crystal; symmetry; system; experimental value; theory; remark; computed band gap E_g [eV]
O1-nickel(IV) oxide; P-3m1, No. 164; -1% biaxial strain in the (0001) plane; -; PBE+D3(BJ); -; 0.84
BiInGa2O6; R-3; R-3 order with 0% unlike pairs; -; PBE+D3; doubtful: it relaxed to a cell whose proportions differ from the given one's by over 8%; 2.03
GeSi5N8; I-4; +4.5% biaxial strain in the (100) plane; -; r2SCAN+D3(BJ)-ATM; -; 3.73
lead monoxide; -; two-dimensional crystal, +2% biaxial strain in its plane; -; PBE; -; 2.26
Y₂ScInN₄; C2/m, No. 12; -; -; r2SCAN0; -; 2.95
Bi2AlFeO6; Cm; on the lattice of Bi2RuFeO6; -; RPBE; -; 0.00
GaAlN2; P3m1; -; -; HSE06@PBE; -; 4.06
BaSrBi; Imm2, No. 44; -; -; PBEsol; -; 0.00
La₂FeTiS₆; Fm-3m, No. 225; -; -; PBEsol; -; 0.00
AlBN₂; P3m1, No. 156; -1.2% uniaxial strain along [0001]; -; PBE0@PBE; -; 6.33
SrCaTe₂; P4/mmm, No. 123; -; -; GW (G₀W₀@PBE); -; 2.93
GaB₇N₄P₄; Pmm2, No. 25; -; -; LDA; doubtful: the gap is so narrow that the bands may be crossed or inverted; 0.04
Ga₃AlAs₄; Pm, No. 6; +2% biaxial strain in the (001) plane, other dimensions held; Ga0.75Al0.25As (alloy, F-43m): band gap = 1.81 eV (film, 300 K, direct, reflectivity); HSE06@PBE; -; 1.17
LaLuAl₂O₆; R32, No. 155; +2.4% biaxial strain in the (0001) plane, other dimensions held; -; PBEsol; -; 4.63
rutile titania; -; +1% uniaxial strain along [001]; unstrained TiO2 (rutile, P42/mnm): band gap = 3.05 eV (approximate); GW (G₀W₀@PBE); -; 3.10
GeBi₄Te₇; P-3m1, No. 164; -; band gap = 0.21 eV (electrical resistivity); vdW-DF-cx; -; 0.44
KLiS₂; P3m1, No. 156; -; -; HSE06; -; 2.49
Pb₂TeSeO₆; Pm, No. 6; -1% uniaxial strain along [010]; -; PBE0@PBE; -; 4.25
Fe₃SeTe₂; P4mm, No. 99; -; -; LDA; -; 0.00
niobium monophosphide; P-6m2, No. 187; +0.75% biaxial strain in the (0001) plane; unstrained NbP (I41md): band gap = 0 eV (a metal, no gap); PBE; -; 0.00
HfVN₂; P3m1, No. 156; -; -; optB86b-vdW; -; 0.00
HfTaSi; Pnma; -; -; PW91; -; 0.00
RbCuTe; P4/nmm, No. 129; +1% biaxial strain in the (001) plane; -; PBE; -; 0.52
Hf₃S₂Se₃Te; P3m1, No. 156; +1.2% biaxial strain in the (0001) plane; -; rev-vdW-DF2; -; 0.00